Ta<sub>2</sub>RuCu (I4/mmm, #139) was studied in PET-OMAD-S (machine-learned potential), where its elastic stiffness coefficient c<sub>44</sub> equals 86.37 GPa and its Poisson's ratio (Hill) equals 0.378.
Within PET-OMAD-S (machine-learned potential), TiH<sub>2</sub> (P4<sub>2</sub>/mnm, #136) (remark: doubtful: it relaxed to a cell whose proportions differ from the given one's by over 8%) is found to have a cell volume per atom of 7.7 Å3/atom. Experimentally, TiH2 (Fm-3m) has a volume of 7.42 Å³/atom (diffraction).
NaCl-type SrO (-1% biaxial strain in the (001) plane) was studied in PBE, where its cell volume per atom equals 17.4 Å3/atom. Experiment gives unstrained SrO (Fm-3m) a volume of 17.19 Å³/atom (298 K, diffraction).
ZnO was studied in GW (G₀W₀@PBEsol), where its computed lowest direct band-gap energy E<sub>dir</sub> equals 2.049 eV. In experiments on it, the band gap is 3.25 eV.
Within PET-OMAD-S (machine-learned potential), Cs3Br2Cl (P-3m1) is found to have an isotropic shear modulus μ (Hill approximation) of 9.08 GPa, a polycrystalline Young's modulus (Hill) of 22.93 GPa, a highest Γ-point phonon frequency of the simulation cell of 88.17 cm^-1, a mixing enthalpy with respect to Pm-3m CsCl and Pm-3m CsBr of 5.542 meV atom⁻¹, a Poisson's ratio (Hill) of 0.263 and a longitudinal wave velocity of the polycrystalline aggregate of 2.508 km s⁻¹.
AlH<sub>3</sub> (R-3c, #167) (at 4.5 GPa) was studied in GW (G₀W₀@PBE), where its computed band gap equals 4.71 eV. Measurements on AlH3 (R-3c) at ambient pressure find an optical gap of 3.72 eV (powder, UV-vis diffuse reflectance absorption edge).
Within WC, rock-salt BaTe (Fm-3m) (+1% biaxial strain in the (110) plane) (remark: doubtful) is found to have an effective mass of electrons of 0.36 mₑ.
Within PET-MAD-S 1.6 (machine-learned potential), Al4P3N (R3m) is found to have an isotropic shear modulus μ (Hill approximation) of 50.93 GPa, a polycrystalline Young's modulus (Hill) of 129.9 GPa, an elastic stiffness coefficient c<sub>11</sub> of 157.6 GPa, an elastic stiffness coefficient c<sub>12</sub> of 69.19 GPa, an elastic stiffness coefficient c<sub>13</sub> of 48.78 GPa and an elastic stiffness coefficient c<sub>33</sub> of 223.5 GPa.